DFT results

In2Ba3O5Cl2 [I4/mmm, No. 139], I_Cl defect, 1-in-4 replacement | r²SCAN | a: 4.260 Å | cell length c: 26.95 Å | average distance from the dopant site to its 14 nearest neighbors: 3.821 Å | volume change per atom: 7.538 %
CrKS2O8 [P-3, No. 147] | r²SCAN | a: 4.770 Å | cell length c: 8.020 Å; vs observed: a = 4.756, c = 8.048 Å (298 K, neutron powder diffraction)
Mg2Rh5GaB2 (magnesium rhodium gallium boride) [P4/mbm, No. 127], Zn_Ga defect, 1-in-4 replacement | r²SCAN | a: 9.335 Å | cell length c: 2.909 Å | average distance from the dopant site to its 8 nearest neighbors: 2.578 Å | volume change per atom: -0.025 %
Ti4CoSn intermetallic [P4/mcc, No. 124], Cd_Sn defect, 1-in-4 replacement | r²SCAN | a: 6.215 Å | cell length c: 5.292 Å | average distance from the dopant site to its 10 nearest neighbors: 2.847 Å | volume change per atom: -0.157 %
TaPd3 intermetallic, (10-10)-oriented film, thickness ≈ 14 Å, indexed as {10-10} in the underlying hexagonal cell | GGA-PBEsol | a: 4.606 Å | lattice parameter b: 5.477 Å | average nearest-neighbor distance ⟨d_NN⟩: 2.678 Å | thickness between the outermost atoms: 12.58 Å
RbLaTl2Br6 (rubidium lanthanum thallium bromide) [R3, No. 146], Se_Br defect (2-fold site), with 16.7% selenium | HSE06 | a: 8.041 Å | cell length c: 22.36 Å | mean shortest interatomic distance from the doping site: 2.789 Å | volume change per atom: -4.258 %
Fe6Co2PdNi3 [P2/m] | GGA-PBEsol | a: 5.017 Å | lattice parameter b: 3.563 Å | cell length c: 7.894 Å
hexagonal zirconium monoxide, Pt_Zr defect (6-fold site), 1-in-27 replacement | r²SCAN | a: 5.312 Å | cell length c: 3.196 Å | average distance from the dopant site to its 6 nearest neighbors: 2.579 Å | volume change per atom: 1.142 %
triiron tetraselenide [R-3, No. 148] | GGA-PBEsol | a: 9.015 Å | cell length c: 10.16 Å
SnPb3Se2Te2 [R3m, No. 160] | r²SCAN | a: 4.466 Å | cell length c: 43.74 Å
Fr4OCl2 [I4/mmm, No. 139] | r²SCAN | a: 5.878 Å | cell length c: 17.82 Å
bismuth oxyselenide [I4/mmm, No. 139], In_Bi defect, with 10% indium | HSE06 | a: 3.857 Å | cell length c: 12.23 Å | average distance from the dopant site to its 4 nearest neighbors: 2.265 Å | volume change per atom: -1.075 %
Ni2AgCuIn8 intermetallic [P422, No. 89], Fe_Ni defect (site 2 of 2), 1-in-4 replacement | r²SCAN | a: 6.687 Å | cell length c: 5.305 Å | average distance from the dopant site to its 10 nearest neighbors: 2.750 Å | volume change per atom: 0.727 %
TaNbO5 (tantalum niobium oxide) [Cc, No. 9] | HSE06 | a: 8.277 Å | lattice parameter b: 6.431 Å | cell length c: 7.775 Å
Ta4GaAlC2 (tantalum gallium aluminum carbide) [P-6m2, No. 187] | r²SCAN | a: 3.089 Å | cell length c: 13.77 Å
CrFe4Rh intermetallic [F-43m, No. 216], Au_Rh defect, 1-in-4 replacement | GGA-PBEsol (remark: doubtful) | a: 6.540 Å | average distance from the dopant site to its 16 nearest neighbors: 2.765 Å | volume change per atom: 1.444 %
YCuPbS3 (yttrium copper lead sulfide) [Pnma, No. 62], Sb_Pb defect, 1-in-8 replacement | HSE06 | a: 10.28 Å | lattice parameter b: 3.927 Å
Hf6BGe2 [P31m] | r²SCAN | a: 7.276 Å | cell length c: 3.573 Å
Sr2AuAl7 intermetallic [P4mm, No. 99] | r²SCAN | a: 4.359 Å | cell length c: 11.41 Å
RbAgBr3 (rubidium silver bromide) [I4/m, No. 87] | r²SCAN | a: 7.575 Å | cell length c: 10.94 Å
BaHf2O5 (barium hafnium oxide) [C2/m, No. 12], Ca_Ba defect (12-fold site), 1-in-6 replacement | HSE06 | a: 18.28 Å | lattice parameter b: 4.080 Å | cell length c: 9.785 Å | volume change per atom: -0.933 %
Mo3Zn intermetallic [Pm-3n, No. 223], Cd_Zn defect, 1-in-8 replacement | r²SCAN | a: 4.948 Å | average distance from the dopant site to its 12 nearest neighbors: 2.819 Å | volume change per atom: 1.121 %
Ti2Ag intermetallic [I4/mmm, No. 139], Cd_Ti defect, with 25% cadmium | r²SCAN | a: 2.914 Å | cell length c: 12.36 Å | average distance from the dopant site to its 12 nearest neighbors: 2.912 Å | volume change per atom: 2.394 %
tin selenide [P2_1/m, No. 11] | rev-vdW-DF2 | a: 4.267 Å | lattice parameter b: 4.267 Å | cell length c: 6.246 Å | mass per unit volume: 6.139 g cm⁻³ | average nearest-neighbor distance ⟨d_NN⟩: 2.737 Å | mean Se–neighbor distance (5 nearest neighbors): 2.967 Å; vs observed: SnSe (Pnma): density 6.179 g/cm³ (273 K)